Computed values

With r2SCAN+U, we obtain for α-NaFeO2 a bulk modulus of 128 GPa.

Calculations on orthorhombic La2BeO4 in Pnma, No. 62 with r2SCAN meta-GGA yield a bulk modulus of 113 GPa.

With DFT (PBEsol), we obtain for monoclinic TaNiB2 in C2/m, No. 12 a bulk modulus of 296 GPa.

Calculations on hexagonal PtBe4Al in P-6m2, No. 187 with r2SCAN meta-GGA yield a bulk modulus of 150 GPa.

With r2SCAN meta-GGA, we obtain for Li4LuSc3C2O4 in C2/m a bulk modulus of 132 GPa.

With r2SCAN+rVV10, we obtain for tetragonal ZnBeTe2 in I-42d, No. 122 a bulk modulus of 57 GPa.

With r2SCAN meta-GGA, we obtain for monoclinic MnCoGe2 in P2_1, No. 4 a bulk modulus of 116 GPa.

Calculations on triclinic Cs6K4Pd3Pt2C10 in P1, No. 1 with r2SCAN meta-GGA yield a bulk modulus of 35 GPa.

Calculations on cubic TlBiSe2 in Fd-3m, No. 227 with r2SCAN+rVV10 yield a bulk modulus of 46 GPa. In the lab, TlBiSe2 (R-3m) shows a bulk modulus of 35.1 GPa (powder, equation of state under pressure).

Calculations on monoclinic TlBaLaSc2Se2S4 in Cc, No. 9 with r2SCAN meta-GGA yield a bulk modulus of 49 GPa.

With r2SCAN+rVV10, we obtain for tetragonal Li2BaGeSe4 in I-42m, No. 121 a bulk modulus of 38 GPa.

Calculations on monoclinic Na2LaTcO6 in P2_1, No. 4 with r2SCAN meta-GGA yield a bulk modulus of 74 GPa.

With r2SCAN meta-GGA, we obtain for cubic La3Ga3Al2O12 in Ia-3d, No. 230 a bulk modulus of 166 GPa.

Calculations on NbCu3 in Cmcm with r2SCAN meta-GGA yield a bulk modulus of 173 GPa.

Calculations on Cs2Ga2TaO5(AsO4) in P21/m with r2SCAN meta-GGA yield a bulk modulus of 64 GPa.

With r2SCAN+rVV10, we obtain for HgZnAsI in Pna21 a bulk modulus of 22 GPa.

With r2SCAN+U, we obtain for monoclinic LiCoSiO4 in C2, No. 5 a bulk modulus of 68 GPa.

With r2SCAN+U, we obtain for hexagonal Mg2NiO3 in P6_3/mmc, No. 194 a bulk modulus of 179 GPa.

With r2SCAN meta-GGA, we obtain for triclinic Rb7Th2Se8 in P-1, No. 2 a bulk modulus of 20 GPa.

Calculations on LiNbO3-type ZnTiO3 with r2SCAN meta-GGA yield a bulk modulus of 195 GPa.

With r2SCAN+rVV10, we obtain for tetragonal ZnSi2As2 in I4_1/amd, No. 141 a bulk modulus of 82 GPa.

Calculations on cubic CrB4O6N in F-43m, No. 216 with r2SCAN+U yield a bulk modulus of 273 GPa.

With r2SCAN+rVV10, we obtain for orthorhombic AlGeAs in Imm2, No. 44 a bulk modulus of 74 GPa.

With r2SCAN+rVV10, we obtain for orthorhombic Ca2PbS3 in Cmcm, No. 63 a bulk modulus of 62 GPa.

Calculations on hexagonal MgNb2N3 in P6_3/mmc, No. 194 with r2SCAN meta-GGA yield a bulk modulus of 258 GPa.

Calculations on monoclinic Ba3TeO6 in P2_1/c, No. 14 with r2SCAN meta-GGA yield a bulk modulus of 89 GPa.

Calculations on LaAcO2Te in Cmcm with r2SCAN+rVV10 yield a bulk modulus of 71 GPa.

With DFT (PBEsol), we obtain for orthorhombic Fe2Al2SiB6 in Cmmm, No. 65 a bulk modulus of 226 GPa.

With r2SCAN meta-GGA, we obtain for cubic Ba2BiHfO6 in Fm-3m, No. 225 a bulk modulus of 139 GPa.

With r2SCAN+U, we obtain for orthorhombic CuO in Pbcm, No. 57 a bulk modulus of 119 GPa.

Calculations on rhombohedral AgSb3 in R-3m, No. 166 with r2SCAN+rVV10 yield a bulk modulus of 70 GPa.

With r2SCAN meta-GGA, we obtain for rhombohedral Hf5MoAl2 in R-3m, No. 166 a bulk modulus of 125 GPa.